Calculated properties

TASK run on rock-salt HfN [Fm-3m], +1.2% uniaxial strain along [111] finished: D(E) averaged from about 0.2 eV below to about 0.2 eV above EF = 0.284 states/eV per atom, average electron speed at the Fermi level = 11.45 10⁵ m/s
LDA run on orthorhombic TiRu3Al5 [#44], P = 10 GPa finished: D(E) averaged from about 0.2 eV below to about 0.2 eV above EF = 0.419 states/eV per atom
LDA run on rhombohedral NbSn2S6 [#148] finished: D(E) averaged from about 0.2 eV below to about 0.2 eV above EF = 0.274 states/eV per atom
PBEsol run on ScRuZn5 [P4/mmm], -1.2% biaxial strain in the (001) plane finished: D(E) averaged from about 0.2 eV below to about 0.2 eV above EF = 0.591 states/eV per atom, strain energy per atom = 1.073 meV per atom, half-trace of the in-plane stress tensor (compression negative) = -0.855 GPa
MS-B86bl run on orthorhombic ordered InP0.25Sb0.75 [#23] finished: D(E) averaged from about 0.2 eV below to about 0.2 eV above EF = 0.393 states/eV per atom
rev-vdW-DF2 run on tolbachite (CuCl2) finished: D(E) averaged from about 0.2 eV below to about 0.2 eV above EF = 0.431 states/eV per atom, average electron speed at the Fermi level = 1.685 10⁵ m/s, spin polarization ratio near the Fermi energy = -6.64 %, largest atomic spin magnetic moment = 0.450 μB; vs lab value: ordered moment = 0.5 μB (for Cu, at 2 K, by neutron diffraction, on a powder)
SCAN run on trigonal Mo5W4 [#164] finished: D(E) averaged from about 0.2 eV below to about 0.2 eV above EF = 0.499 states/eV per atom
r2SCAN run on cubic La3RuSn [#221], P = 1 GPa finished: D(E) averaged from about 0.2 eV below to about 0.2 eV above EF = 0.503 states/eV per atom
LDA run on B2 RhTi finished: D(E) averaged from about 0.2 eV below to about 0.2 eV above EF = 1.395 states/eV per atom, average electron speed at the Fermi level = 3.517 10⁵ m/s
LDA run on trigonal Zr4Si2CN [#164], cell parameters taken from Ti4Si2CN finished: D(E) averaged from about 0.2 eV below to about 0.2 eV above EF = 0.298 states/eV per atom
optB86b-vdW run on Ba2Au3In4Ga [P-4m2] finished: D(E) averaged from about 0.2 eV below to about 0.2 eV above EF = 0.561 states/eV per atom
LDA run on cubic ZnNi3S4 [#215] finished: D(E) averaged from about 0.2 eV below to about 0.2 eV above EF = 0.840 states/eV per atom
MS-B86bl run on tetragonal Hf3FeRh2 [#123], (001) biaxial strain, ε = +1.2% finished: D(E) averaged from about 0.2 eV below to about 0.2 eV above EF = 0.698 states/eV per atom, spin polarization ratio near the Fermi energy = 22.74 %, largest atomic spin magnetic moment = 1.286 μB
TM run on rhombohedral Bi2AsTe [#166] (remark: doubtful) finished: D(E) averaged from about 0.2 eV below to about 0.2 eV above EF = 0.542 states/eV per atom, average electron speed at the Fermi level = 9.413 10⁵ m/s
HSE06 run on trigonal RuNi2Al3 [#164] finished: D(E) averaged from about 0.2 eV below to about 0.2 eV above EF = 0.351 states/eV per atom, elastic stiffness c11 = 296.7 GPa, elastic stiffness c12 = 159.3 GPa, elastic stiffness c13 = 104.3 GPa, elastic stiffness c33 = 358.2 GPa, elastic stiffness c44 = -28.22 GPa
TPSS run on orthorhombic Mo4IrPt2Ni [#38] finished: D(E) averaged from about 0.2 eV below to about 0.2 eV above EF = 0.968 states/eV per atom